Compound & Space group & System & Theory & Remark & Result & measured \\
\hline
hexagonal BaFe$_2$S$_4$ & P6$_3$22 & uniaxial strain ∥ [11$\bar{2}$0]: +2% & PBEsol & - & net magnetization 0.00 μB per atom & - \\
rhombohedral Ru$_4$GeSi$_3$ & R3 & - & PET-OMat-S (machine-learned potential) & - & G$_{VRH}$ 83.13 GPa; Hill Young's modulus E$_H$ 217.2 GPa; stiffness matrix element C11 321.0 GPa; stiffness matrix element C12 132.7 GPa; stiffness matrix element C13 109.7 GPa; stiffness matrix element C33 334.4 GPa & - \\
B2NP & P3m1 & at 6 GPa & r2SCAN+D3(BJ) & - & DOS within ~0.4 eV of E$_F$ 0.215 states/eV per atom & - \\
alpha-Sn & - & uniaxial strain ∥ [001]: +1.6% & GFN1-xTB (tight binding) & - & volume 34.5 Å³/atom & unstrained Sn (Fd-3m): volume 34.19 Å³/atom (diffraction) \\
tetragonal ScTaPd$_6$ & P4/mmm & - & PBEsol & doubtful & DOS within ~0.2 eV of E$_F$ 0.234 states/eV per atom & - \\
hexagonal Zr$_4$AlN$_3$ & P6$_3$/mmc & - & LDA & - & DOS within ~0.4 eV of E$_F$ 0.257 states/eV per atom & - \\
rhombohedral PbMgSSe & R3m & - & LDA & - & computed electronic band gap 1.62 eV & - \\
yavapaiite-type BaMoP$_2$O$_8$ & - & +1.6% isotropic strain within the (001) plane & PBE & - & net magnetization 0.17 μB per atom & - \\
rhombohedral InGa$_2$AlS$_6$ & R3 & - & HSE06@PBE & - & computed electronic band gap 1.66 eV & - \\
hcp Cu & P63/mmc & +2.25% biaxial strain in the (10-10) plane & LDA & - & computed electronic band gap 0.00 eV & unstrained Cu (Fm-3m): band gap 0 eV (a metal, no gap) \\
TiSnSe$_4$ & - & nanosheet, lattice fixed to that of HfSnSe$_4$ & r2SCAN & - & electron work function 6.03 eV & - \\
monoclinic CdSiO$_3$ & C2/m & - & PBEsol & - & average distance from the Si site to its 6 nearest neighbors 1.835 Å & - \\
trigonal In$_3$GaSe$_2$S$_2$ & P3m1 & -2.4% isotropic strain within the (0001) plane & PET-OMat-S+D3(BJ) (machine-learned potential) & - & volume 25.8 Å³/atom & - \\
trigonal La$_3$Fe$_5$HfO$_{14}$ & P321 & - & PBE+U & - & lattice parameter a 8.343 Å; cell parameter along the c axis 5.294 Å & - \\
orthorhombic NiAl$_2$ & Immm & -1.6% isotropic strain within the (001) plane & r2SCAN & - & DOS within ~0.2 eV of E$_F$ 0.271 states/eV per atom; mean Fermi velocity ⟨v$_F$⟩ 7.183 10⁵ m/s; strain energy 2.811 meV atom⁻¹; average of the two in-plane principal stresses (tension taken as positive) -1.812 GPa & - \\
TaPt3S6Se2 & P2/m & +1% biaxial strain in the (100) plane & PBE+D3(BJ) & - & strain energy 1.573 meV atom⁻¹; average of the two in-plane principal stresses (tension taken as positive) 1.469 GPa & - \\
monoclinic WTiO$_4$ & C2/m & - & PBE & - & DOS within ~0.4 eV of E$_F$ 0.192 states/eV per atom & - \\
rhombohedral SnGeSe$_2$ & R$\bar{3}$m & - & r2SCAN & - & volume 24.7 Å³/atom & - \\
trigonal Sc$_2$O$_3$ & P$\bar{3}$m1 & uniaxial strain ∥ [11$\bar{2}$0]: +3.6% & PBEsol & - & computed electronic band gap 3.41 eV & unstrained Sc2O3 (Ia-3): band gap 6.3 eV \\
tetragonal Ta$_3$NbS$_{10}$ & P4mm & at p = 2 GPa & PBE & - & volume 33.1 Å³/atom & - \\
orthorhombic Ge$_3$Si$_5$ & Pmm2 & +1% isotropic strain within the (001) plane & PET-OMat-S (machine-learned potential) & without LO-TO splitting & top zone-centre optical mode 472 cm-1 & - \\
rhombohedral Co$_3$NiGe$_4$ & R3 & +1.6% isotropic strain within the (0001) plane & PBE & doubtful: the k-mesh, or the interpolation on it, may be too coarse & DOS within ~0.2 eV of E$_F$ 0.442 states/eV per atom & - \\
hexagonal Ti$_4$ZnSiC$_2$ & P$\bar{6}$m2 & - & vdW-DF2 & - & volume 14.2 Å³/atom & - \\
orthorhombic In$_3$AlNSb$_3$ & Pmm2 & +1% isotropic strain within the (001) plane & PBE+D3(BJ) & - & DOS within ~0.2 eV of E$_F$ 0.180 states/eV per atom; strain energy 0.867 meV atom⁻¹; average of the two in-plane principal stresses (tension taken as positive) 0.622 GPa & - \\